## Cu₄In (No. 87)
DFT-r2SCAN results
volume: 13.3 Å³ per atom

## Cs₂LiAl₃F₁₂ (No. 166)
DFT-r2SCAN results
magnetic moment per atom: 0.00 μB/atom

## KNa₂P (No. 225)
G0W0 with the Wannier-Mott model (from r2SCAN) results
lowest direct excitonic transition energy from G₀W₀ and the Bethe–Salpeter equation: 2.28 eV

## CdInGaTe₄ (No. 82)
r2SCAN with spin-orbit coupling results
r²SCAN single-axis weight of the spin polarisation at the bottom of the conduction band: 50 %
r2SCAN overall share of conduction-band-edge spins along a single axis: 50 %
valence-band-edge valley splitting calculated with r²SCAN: 0.000 meV

## K₂BaO₂ (No. 164)
r2SCAN+rVV10 results
mass per unit volume: 3.96 g cm⁻³
E_hull (compound itself excluded from the hull): 39 meV per atom
cohesive energy: 3.77 eV atom⁻¹

## K₃NiPd₂F₉ (No. 164)
r2SCAN+U results
magnetic moment per atom: 0.00 μB/atom

## Th₃Sb₄ (No. 220)
DFT-r2SCAN results
mass per unit volume: 9.27 g cm⁻³
E_hull (compound itself excluded from the hull): -88 meV per atom
cohesive energy: 5.11 eV atom⁻¹

## Zr₅AlSn₃ (No. 193)
DFT-r2SCAN results
volume: 21.5 Å³ per atom
observed: volume 21.16 Å³/atom (diffraction)

## KFeO₃ (No. 227), transition: Curie
r2SCAN+U fit to orders, Monte Carlo results
Curie point from a fit to magnetic orderings: 139 K

## MgV₂O₆ (No. 139)
DFT-PBE results
volume: 28.2 Å³ per atom
observed: MgV2O6 (C2/m): volume 11.28 Å³/atom (diffraction)

## VFeSb (F-43m), no spin
r2SCAN+rVV10 results
B0: 180 GPa

## Ba₂Pt₃O₈ (No. 12), compare: mixture
DFT (LDA) results
volume in the local-density approximation: 14.70 Å³ per atom
formation energy in the local density approximation: -1.590 eV atom⁻¹